Calculated properties

At the r2SCAN level, α-silver gallate (space group #166) shows a volume of 12.0 Å³ per atom. In the lab, AgGaO2 (Pna21) shows a volume of 13.59 Å³/atom (293 K, diffraction).
According to r2SCAN, ScFe4Al8 (space group I4/mmm) has a volume of 14.2 Å³ per atom.
At the r2SCAN+rVV10 level, BC2N (space group Amm2) shows a density of 2.30 g/cm³, an energy above competing phases of 246 meV/atom and a cohesive energy of 7.08 eV/atom.
At the HSE (33% exact exchange) defect and phase energies in mass action level, GaAs:Be (N_Be = 10^20.6 cm⁻³, T$_{growth}$ = 1000 °C, anion share = 0.67) shows a log10 of the solubility per cm³ of 20.12 and a supersaturation of 0.215 eV.